r²SCAN predicts that Sr$_4$TiRuO$_8$ (Cmmm, #65) has a formation energy of -2.90 eV/atom.
GFN1-xTB (tight binding) gives BP (P63/mmc) (-1.5% biaxial strain in the (0001) plane) (remark: doubtful) an electron effective mass of 0.25 m_e. Experiment gives unstrained BP (zincblende, F-43m) an electron mass of 0.67 m_e (300 K).
HSE gives BaTaCoO$_6$ (P312, #149) a largest spin moment on one atom of 1.797 μB.
r²SCAN gives Ta3W2Ru3 (Imm2) a density of 15.89 g/cm³, a mean distance to the nearest neighbour of 2.681 Å, a lattice constant a of 3.154 Å, a lattice constant b of 4.421 Å, a lattice constant c of 18.19 Å and a mean distance from the Ru site to its first shell of neighbours of 2.827 Å.
SevenNet-0 (machine-learned potential) predicts that Ni$_7$Sn (P$\bar{6}$m2, #187) has a formation energy of -0.06 eV/atom.
rSCAN gives Sc3P2Bi (P63/mmc) (remark: doubtful: it includes the strain energy of another functional's geometry) a formation energy of -1.41 eV/atom.
rMS-RPBEl predicts that Ti$_6$IrS$_2$ (P$\bar{6}$2m, #189) (remark: doubtful: it includes the strain energy of another functional's geometry) has a formation energy of -0.83 eV/atom.
r²SCAN gives C9H7N3 (P-1) (remark: doubtful) a hole mass (harmonic mean over directions) of 4.494 m_e.
HSE06@PBE predicts that TeBr (C2/m) has a theoretical smallest direct gap of 1.550 eV.
r²SCAN predicts that BaRh2B2 (I4/mmm) has a volume of 17.5 Å³/atom. Experimentally, it has a volume of 17.24 Å³/atom (diffraction).
PET-MAD-S 1.6 (machine-learned potential) gives CsNa$_2$AsO$_4$ (I$\bar{4}$2m, #121) (remark: without LO-TO splitting) a highest zone-center phonon of 792 cm-1.
N12 gives Ni2Al3 (I4/mmm) (+1.2% uniaxial strain along [100]) a density of states within about 0.2 eV of the Fermi level of 0.252 states/eV per atom, an energy relative to the unstrained cell of 0.708 meV/atom and a uniaxial stress, positive in tension of 1.636 GPa.
MS2 gives MnS6F2 (C2/m) (-3.6% biaxial strain in the (010) plane) a largest spin moment on one atom of 4.403 μB.
GGA-PBEsol gives MnPt$_2$Ni$_5$ (Cmmm, #65) a volume of 11.9 Å³/atom.
LDA (VWN) predicts that SrBr$_2$ (R$\bar{3}$m, #166) has a theoretical smallest direct gap of 3.996 eV.
MGGAC predicts that Sr$_2$PbB$_3$P$_3$O$_{15}$ (C2, #5) has a theoretical band gap of 5.95 eV.
TM predicts that SrNi$_2$SiGe (I4mm, #107) has a theoretical band gap of 0.00 eV.
HSE gives GaAl$_3$BAs$_5$ (R3m, #160) (R3m order with 7% unlike pairs) a density of 4.232 g/cm³, a mean distance to the nearest neighbour of 2.338 Å, a lattice constant a of 3.892 Å and a lattice constant c of 96.19 Å.
r²SCAN gives Pb$_7$Se$_3$Te$_4$ (R$\bar{3}$m, #166) (R-3m order with 43% unlike pairs) (remark: doubtful) a hole mass (harmonic mean over directions) of 0.137 m_e.
GGA-PBEsol gives Sc$_2$Ir$_{11}$AuIn$_2$ (I4/mmm, #139) a volume of 15.2 Å³/atom.
MACE-MPA-0 (machine-learned potential) gives VTa3C3Si (R3m) a volume of 12.1 Å³/atom.
HSE06+D3 predicts that TeAsI (P2$_1$/m, #11) has a bulk modulus of 15 GPa.
HSE predicts that V2OH2F2 (C2/c) (+1.2% shear strain between [010] and [001]) (remark: doubtful) has an electron effective mass of 2.84 m_e.
LDA+SOC gives Ir$_3$Ni (P4/mmm, #123) (on the lattice of Pt3Ni) a density of states within about 0.2 eV of the Fermi level of 1.310 states/eV per atom.